zinc-blende GaP
functional: PET-MAD-S 1.6 (machine-learned potential)
highest zone-centre vibration of the computed cell: 356.4 cm⁻¹

argutite (GeO2), P_O defect, 1/16 substitution
functional: DFT-LDA
remark: doubtful: it includes the strain energy of another functional's geometry
substitution energy: 7.55 eV

trigonal PtSSe3Sn in P3m1, Br_S defect, 1/4 substitution
functional: PBE+D3(BJ)
density of states within about 0.4 eV of the Fermi level: 0.249 states/eV per atom

monoclinic BIn4P5 in Cm
functional: vdW-DF-C09
volume: 22.5 Å³ per atom

monoclinic Co3Ir2 in C2/m
functional: DFT (PBEsol)
remark: doubtful
net magnetic moment: 0.99 μB per atom

Y2Ge2O7 in C2/m
functional: DFT (PBEsol)
volume: 14.0 Å³ per atom
expt.: Y2Ge2O7 (P43212): volume = 13.01 Å³/atom (295 K, diffraction)

trigonal Ga4N3P in P3m1, neutral V_Ga defect (site 2 of 4), 32-atom simulation cell, with respect to the elemental phases
functional: DFT (PBE)
formation energy: 0.64 eV

rhombohedral GeN2Zn (11-20) surface in R3m, slab thickness = 9.7 Å
functional: LDA+U
remark: doubtful: it includes the strain energy of another functional's geometry
surface energy: 1.63 J/m²